First-principles data

Crystal	Symmetry	Case	Theory	Remark	Result	experimental value
Sb2Se3	P21/m	(010) surface, 8.0 Å film	PBEsol	-	ionization energy 5.0 eV	Sb2Se3 (orthorhombic, Pbnm setting, Pnma): ionisation energy 5.13 eV ((100) face, XPS valence band edge and secondary electron cut-off)
double perovskite IrLa2MgO6	-	(010) surface, 5.6 Å slab	r²SCAN	-	surface energy 1.5 J/m2	-
Ag3CaSr2	P-3m1, trigonal	(10-10) surface, 9.3 Å slab	r²SCAN	-	work function 2.7 eV	-
CSc6Si2	Fm-3m, cubic	-	PET-MAD-S 1.6 (machine-learned potential)	without LO-TO splitting	highest zone-center phonon frequency 583 cm-1	-
BBe2H3O5	P1, triclinic	nanosheet, 1 monolayer	r2SCAN+rVV10	doubtful	ionization energy 4.6 eV	-
InGaAl4As6	Cm	-	SCAN	doubtful: it includes the strain energy of another functional's geometry	energy of mixing from InAl2As3 and GaAl2As3 in the Imm2 structure 3.144 meV/atom	-
Au4Ag	C2/m	(110) surface, 3.4 Å film	HSE06	doubtful	work function 4.9 eV	-
Cl6CsSnY	P312, trigonal	-	LAK	-	theoretical widest gap near the Fermi level 4.325 eV; theoretical gap between filled and empty levels 4.325 eV	-
CoSi2TaZr	I-4m2, tetragonal	Zn-on-Co substitution (ZnCo), on 1 of 5 sublattice sites	HSE06	doubtful: it includes the strain energy of another functional's geometry	substitution energy 0.8 eV	-
CdF6K2Na	I4/m, tetragonal	Al-on-Cd substitution (AlCd), on 1 of 4 sublattice sites	HSE12s	-	density of states within about 0.4 eV of the Fermi level 0.392 states/eV per atom	-
CdPb2S2Se	P1, triclinic	-	optB88-vdW	-	theoretical smallest direct gap 1.321 eV	-
IPdTe	P4_2/mmc, tetragonal	Se-on-Te substitution (SeTe), on 1 of 8 sublattice sites	PBEsol	doubtful	density of states within about 0.4 eV of the Fermi level 0.483 states/eV per atom	-